Computed values

[r2SCAN0] Li2GeO3 [Cmc21]: static dielectric constant = 6 [measured: static permittivity = 6.36 (powder, Hakki-Coleman microwave resonator)]
[vdW-DF-cx] tetragonal triuranium silicide: formation energy = -0.2 eV/atom [measured: formation enthalpy = -22 kcal/mol (298 K)]
[r2SCAN] CeClO4W [Pc, No. 7]: volume per atom = 16 A^3/atom [measured: volume = 15.78 Å³/atom (298 K, diffraction)]
[vdW-DF2] BeAl6O10 (beryllium hexaaluminate) [P21/c, No. 14]: volume per atom = 9 A^3/atom
[r2SCANh] MoBr3 (molybdenum tribromide) [Pmmn, No. 59]: theoretical energy gap = 3.0 eV
[PBE] alpha-NbO2 [I41/a]: formation energy = -2.5 eV/atom [measured: formation enthalpy = -796.2 kJ/mol, or -2.751 eV/atom (298 K)]
[HSE06, corrected for spin-orbit coupling] rhombohedral bismuth triiodide: theoretical energy gap = 2.0 eV [measured: band gap = 1.7 eV (direct)]
[SCAN] K2S5Sn2 [C2/c, No. 15]: theoretical minimum direct energy gap = 2.08 eV
[AM05] RhAs3 (rhodium triarsenide) [Im-3, No. 204]: formation energy = -0.5 eV/atom
[HSE06+D3] Ba6SbB3S12 [P21/c]: volume per atom = 24 A^3/atom [measured: volume = 25.59 Å³/atom (293 K, diffraction)]
[SCAN] Rh [Fm-3m]: volume per atom = 14 A^3/atom [measured: volume = 13.75 Å³/atom (diffraction)]
[r2SCAN+D3] antifluorite Na2S [Fm-3m]: elastic stiffness c33 = 60.1 GPa, elastic stiffness c44 = 20.3 GPa, elastic stiffness c66 = 20.3 GPa [measured: C44 = 21.3 GPa (antifluorite)]
[HSE06] BiCuOSe (bismuth copper oxyselenide) [P4/nmm, No. 129]: lattice parameter along the a axis = 3.916 Å, lattice parameter c = 9.014 Å [measured: a = 3.921, c = 8.913 Å (ZrCuSiAs-type tetragonal, powder, XRD refinement)]
[vdW-DF3-opt2] half-Heusler MnPtSn [F-43m, No. 216]: lattice parameter along the a axis = 6.165 Å [measured: a = 6.263 Å (diffraction)]
[rev-vdW-DF2] hcp gadolinium: elastic stiffness c33 = 73.5 GPa, elastic stiffness c44 = 20.1 GPa, elastic stiffness c66 = 23.4 GPa [measured: C33 = 71.23 GPa (single crystal, 300 K), C44 = 20.8 GPa (single crystal)]
[OFR2] Al3F14Na5 [P4/mnc, No. 128]: formation energy = -3.2 eV/atom [measured: formation enthalpy = -7581.4 kJ/mol (chiolite, single crystal, 298.15 K, solid-electrolyte emf)]